Simulation summary

Calculations on rhombohedral P₅I₂ [R3̄m] with SCAN (remark: doubtful: it includes the strain energy of another functional's geometry) yield a formation energy of 0.3 eV/atom.

Calculations on trigonal ordered CdSe₀.₅Te₀.₅ [P3m1] with GW (G0W0 from PBE) yield a theoretical smallest direct gap of 0.762 eV.

Calculations on cubic dysprosium rhodium carbide DyRh₃C [Pm3̄m] with HSE yield a largest spin moment on one atom of 5.114 μB.

Calculations on orthorhombic ordered Ba₀.₅Ca₀.₅ZrO₃ [Cmmm] with PBE0 yield a theoretical band gap of 5.4 eV.

Calculations on orthorhombic intermetallic NbAg [Cmmm] with PET-OMAD-S (machine-learned potential) yield a formation energy of 0.2 eV/atom.

Calculations on rhombohedral Al₂NP [R3m] with GGA-PBEsol yield a volume of 15 Å³/atom.

Calculations on orthorhombic magnesium thallium arsenide Mg₁₀TlAs [Amm2] with PBE+D3(BJ) yield a density of states within about 0.4 eV of the Fermi level of 0.396 states/eV per atom.

With GGA-PBEsol, we obtain for bcc Mo an elastic constant C44 of 107.2 GPa, a Poisson's ratio (Hill average) of 0.305, a longitudinal speed of sound in a polycrystal of 6.593 km/s, a transverse speed of sound in a polycrystal of 3.490 km/s and an elastic Debye temperature of 467.7 K. In the lab, Mo (Im-3m) shows a C44 of 110 GPa (bcc), a Poisson's ratio of 0.31 (polycrystal, arc-cast), a longitudinal speed of sound of 6250 m/s, or 6.25 km/s (298 K), a transverse speed of sound of 3.49 km/s and a Debye temperature of 380 K (approximate value).

With PBE+D3(BJ), we obtain for B3 ZnO a formation energy of -1.5 eV/atom. As measured, ZnO (P63mc) has a formation enthalpy of -83.17 kcal/mol, or -1.803 eV/atom (powder, 298 K, inactive, BET 0.5 m2/g).

With SevenNet-l3i5 (machine-learned potential), we obtain for Li8IrO6 [R-3] (at 2.5 GPa) a volume of 9 Å³/atom.

Calculations on fluorite-type CoSi₂ with GGA-PBE yield a volume of 13 Å³/atom. In experiments on it, the volume is 12.87 Å³/atom (diffraction).

With GGA-PBEsol, we obtain for BiAlO3 [R3m] a density of 8.419 g/cm³, a mean distance to the nearest neighbour of 1.946 Å, a lattice constant a of 5.370 Å, a lattice constant c of 6.728 Å and a mean distance from the Al site to its 6 nearest neighbours of 1.921 Å. Experiment gives BiAlO3 (perovskite, R3c) a density of 8.201 g/cm³ (from unit-cell volume).

With HSE03, we obtain for GaNbS4 [P2/m] (remark: doubtful: the step to a band edge, which was taken from another method's bands, may not hold here) a theoretical band gap of 0.0 eV.

Calculations on wurtzite MgSe [P6₃mc] with GGA-PBEsol yield an elastic constant C33 of 68.28 GPa, an elastic constant C44 of 13.75 GPa, a Poisson's ratio (Hill average) of 0.363, a longitudinal speed of sound in a polycrystal of 4.530 km/s, a transverse speed of sound in a polycrystal of 2.103 km/s and an elastic Debye temperature of 237.5 K.

Calculations on monoclinic GeSiCSn [Cm] (biaxially strained by -0.75% in the (100) plane) with GGA-PBE yield a longest distance from Ge to its first shell of neighbours of 2.702 Å and a strain normal to the (100) plane of 0.387 %.

With r²SCAN, we obtain for monoclinic sodium manganese tin fluoride NaMn₂SnF₉ [C2/c] a theoretical gap between filled and empty bands at the mesh's k-points, which can be wider than the band gap (0 if under 0.1 eV) of 0.42 eV.

Calculations on trigonal MoReS₂Se₂ [P3m1] with PBE+D3(BJ) yield a lattice constant a of 3.221 Å, a lattice constant c of 24.50 Å, a density of 7.607 g/cm³ and a mean distance to the nearest neighbour of 2.446 Å.

With GGA-PBEsol, we obtain for trigonal intermetallic Fe₃Co₂Mn [P3̄m1] ((0001) plane strained biaxially by +1.5%, remaining dimensions unchanged) a density of states within about 0.2 eV of the Fermi level of 0.965 states/eV per atom, a spin polarisation near the Fermi level of 32.10 %, a largest spin moment on one atom of 2.579 μB, an energy relative to the unstrained cell of 7.311 meV/atom and a mean in-plane stress, positive in tension of 6.981 GPa.

With SCAN, we obtain for orthorhombic titanium iridium oxide TiIr₃O₈ [Cmmm] (remark: doubtful: it includes the strain energy of another functional's geometry) a formation energy of -1.5 eV/atom.

With MACE-MPA-0 (machine-learned potential), we obtain for rhombohedral ordered Mg₀.₂₅Cd₀.₇₅S [R3m] (+1.6% uniaxial strain parallel to [0001]) a volume of 26 Å³/atom.

Calculations on trigonal tantalum niobium carbide TaNb₂C₃ [P3̄m1] with PET-OMAD-S (machine-learned potential) yield a shear modulus (Hill average) of 140.6 GPa, a Young's modulus (Hill average) of 361.6 GPa, an elastic constant C11 of 462.1 GPa, an elastic constant C12 of 173.0 GPa, an elastic constant C13 of 211.8 GPa and an elastic constant C33 of 416.6 GPa.

Calculations on orthorhombic MnGeO₄ [Cmmm] (biaxially strained by +2% in the (001) plane) with GGA-PBE yield a volume of 10 Å³/atom.

Calculations on Zn2GaIn3O8 [R-3m] (-2.4% biaxial strain in the (0001) plane) with HSE06@PBE yield a theoretical smallest direct gap of 3.195 eV.

With HSE06@PBE, we obtain for monoclinic ordered ZnS₀.₇₅Te₀.₂₅ [Cm] (biaxially strained by -1% in the (001) plane) a theoretical smallest direct gap of 1.744 eV.

With SCAN, we obtain for a sheet of GeSSe (remark: doubtful) an electron affinity of 6.0 eV.

Calculations on MgSnPAs [R3m] with GGA-PBEsol yield a density of 3.943 g/cm³, a mean distance to the nearest neighbour of 2.542 Å, a lattice constant a of 4.210 Å, a lattice constant c of 20.49 Å and a mean distance from the Sn site to its 4 nearest neighbours of 2.614 Å.

Calculations on NbS2 [R3m] (at 8 GPa) with LDA yield a density of states within about 0.2 eV of the Fermi level of 0.778 states/eV per atom and a mean Fermi velocity of 2.892 10⁵ m/s.

With HSE06@PBE, we obtain for rhombohedral magnesium zinc oxide MgZn₂O₃ [R3] (at p = 5 GPa) a theoretical smallest direct gap of 3.424 eV. In experiments on MgZn2O3 (alloy, P63mc), the band gap is 3.99 eV (film, optical transmission).

With GGA-PBE, we obtain for monoclinic TiSiN₂O [Cc] (remark: doubtful: it includes the strain energy of another functional's geometry) a formation energy of -1.7 eV/atom.

Calculations on MnFeCo6 [P4/mmm] with GGA-PBEsol yield a density of states within about 0.2 eV of the Fermi level of 1.408 states/eV per atom, a spin polarisation near the Fermi level of -29.61 % and a largest spin moment on one atom of 2.606 μB.

Calculations on tetragonal ordered NaMnAs₀.₅P₀.₅ [P4mm] with GGA-PBEsol (remark: not the ground state) yield a magnetic moment of 0.5 μB/atom.

With rev-vdW-DF2, we obtain for rhombohedral manganese bismuth selenide MnBi₂Se₄ [R3̄m] a formation energy of -0.4 eV/atom.